* NbO₂ [I4₁/amd], -1% uniaxial strain along [110]: r²SCAN lattice constant a 4.006 Å, lattice constant c 8.809 Å, density 5.869 g/cm³, mean distance to the nearest neighbour 2.004 Å, shortest distance from O to its first shell of neighbours 2.004 Å, longest distance from O to its first shell of neighbours 2.153 Å [experimental value: unstrained NbO2 (I41/a): density 5.9 g/cm³ (X-ray)]
* CoFe [Imma], started as C2/m: PET-OMat-S (machine-learned potential) energy of formation -0.04 eV per atom
* LuVO3 [Pm-3m]: PBEsol+U (remark: doubtful) spin polarisation near the Fermi level 17.90 %, largest spin moment on one atom 0.407 μB [experimental value: LuVO3 (Pnma): ordered moment 1.2 μB (single crystal, for V, single-crystal neutron diffraction and spherical neutron polarimetry)]
* Pb₂HfSnO₆ [Fm3̄m], at 4.5 GPa: GGA-PBE volume 13.8 Å³ per atom
* Ta₂S₅ [Pmmn]: GGA-PBEsol bulk modulus 21 GPa
* RuCo [Cmmm]: GGA-PBE density of states within about 0.2 eV of the Fermi level 1.603 states/eV per atom, mean Fermi velocity 3.316 10⁵ m/s, spin polarisation near the Fermi level -18.40 %, largest spin moment on one atom 1.756 μB, energy relative to the CuPt type structure 172.1 meV/atom
* Zr₂NbN₃ [P3̄m1]: SevenNet-0 (machine-learned potential) volume 11.9 Å³ per atom
* β-CuI [P6₃mc]: GGA-PBE computed smallest direct gap 1.213 eV [experimental value: CuI (F-43m): band gap 3.12 eV]
* InGa₇Te₃Se₅ [P3m1]: PET-MAD-S 1.6+D3(BJ) (machine-learned potential) shear modulus (Hill average) 17.95 GPa, Young's modulus (Hill average) 44.71 GPa, elastic constant C11 82.87 GPa, elastic constant C12 21.75 GPa, elastic constant C13 9.81 GPa, elastic constant C33 37.94 GPa
* PtFe₃ [P4/mmm]: GGA-PBEsol volume 12.4 Å³ per atom [experimental value: PtFe3 (Pm-3m): volume 12.97 Å³/atom (diffraction)]
* Fe₂HgF₆ [P4₂/mnm]: PBE+U energy of formation -2.29 eV per atom
* CaInAs [P3m1]: SevenNet-0+D3(BJ) (machine-learned potential) energy of formation -0.68 eV per atom